Computed values

Crystal, Symmetry, System, expt., Theory, Result
Mg₂GeO₄, No. 164, (0001) in-plane biaxial strain of +0.5%, "Mg2GeO4 (spinel, Fd-3m): optical gap = 5.1 eV (film, spectroscopic ellipsometry)", PBE, theoretical direct band gap 3.319 eV
HfZrS₄, No. 164, in the unit cell of HfTiS₄, -, PET-OMat-S+D3(BJ) (machine-learned potential), c44 22.08 GPa; VRH Poisson's ratio 0.245
LuSH, No. 129, in the unit cell of LaSH, -, PBE, hole conductivity effective mass (directional harmonic mean) 0.609 m_0
MgTiO₃, No. 99, under an applied pressure of 2.5 GPa, MgTiO3 (R-3) at ambient pressure: volume = 10.25 Å³/atom (diffraction), r2SCAN, cell volume per atom 12 Å^3/atom